First-principles data

N$_{3}$Na (C2/m, No. 12); PET-OMAD-S+D3(BJ) (machine-learned potential); relative total energy (R$\bar{3}$m phase taken as zero): -0.70 meV/atom
AgZn2AlS4 (I-42m); DFT (PBEsol) (remark: without LO-TO splitting); highest optical phonon frequency at Γ: 441 1/cm
CsIO$_{6}$Sn (P312, No. 149); DFT (r2SCAN) (remark: without LO-TO splitting); highest optical phonon frequency at Γ: 682 1/cm
InIrMgTi (F$\bar{4}$3m, No. 216); SCAN+rVV10; E$_{f}$: -0.57 eV per atom
AgCu$_{2}$Ru$_{3}$ (P3m1, No. 156); MGGAC; electronic density of states near the Fermi level (within about 0.2 eV): 0.741 states/eV per atom; degree of spin polarisation around E$_{F}$: -12.45 %; largest local magnetic moment (spin contribution): 1.149 μ_B
Hf3ZrS8 (P-3m1); DFT-LDA (remark: without LO-TO splitting); highest optical phonon frequency at Γ: 340 1/cm
AgAsLu$_{2}$Se$_{2}$ (I$\bar{4}$m2, No. 119), in the unit cell of AgIn$_{2}$AsSe$_{2}$; DFT (PBEsol); computed bandgap energy: 0.91 eV
ordered Ba$_{0.75}$Sr$_{0.25}$Cl$_{2}$ (Pm$\bar{3}$m, No. 221); DFT (PBEsol); longitudinal wave velocity of the polycrystalline aggregate: 3.843 km/s; v$_{t}$ (polycrystal): 1.942 km/s; Debye temperature (elastic): 207.5 K
GaNaO$_{4}$Sn (I$\bar{4}$, No. 82); MACE-MPA-0 (machine-learned potential); bulk modulus B$_{0}$: 43 GPa
AgBiW2O8 (P-1); PET-MAD-S 1.6+D3(BJ) (machine-learned potential); V/N: 13.3 Å3/atom
C16 NiZr$_{2}$ (I4/mcm, No. 140), +2.25% strain applied along the [110] axis; DFT (r2SCAN) (remark: without LO-TO splitting); highest optical phonon frequency at Γ: 209 1/cm
GeOV$_{2}$ (R3m, No. 160); DFT (r2SCAN); V/N: 11.3 Å3/atom
CaCl$_{2}$ (P$\bar{3}$m1, No. 164); DFT-LDA; V/N: 25.5 Å3/atom; vs experiment: CaCl2 (Pnnm): volume 28.09 Å³/atom (diffraction)
wurtzite AlAs (P63mc), +2.4% uniaxial strain along [0001], other dimensions held; GW (G₀W₀@HSE06); computed bandgap energy: 2.55 eV; vs experiment: unstrained AlAs (F-43m): band gap 2.16 eV (298 K)
CrNi$_{3}$ (Pm$\bar{3}$m, No. 221), in the unit cell of CrIr$_{3}$; DFT (PBEsol); lowest zone-center optical phonon frequency (negative if imaginary): 141.6 1/cm
GeSi$_{5}$Ta$_{2}$W (C2, No. 5); DFT (PBEsol); E$_{f}$: -0.45 eV per atom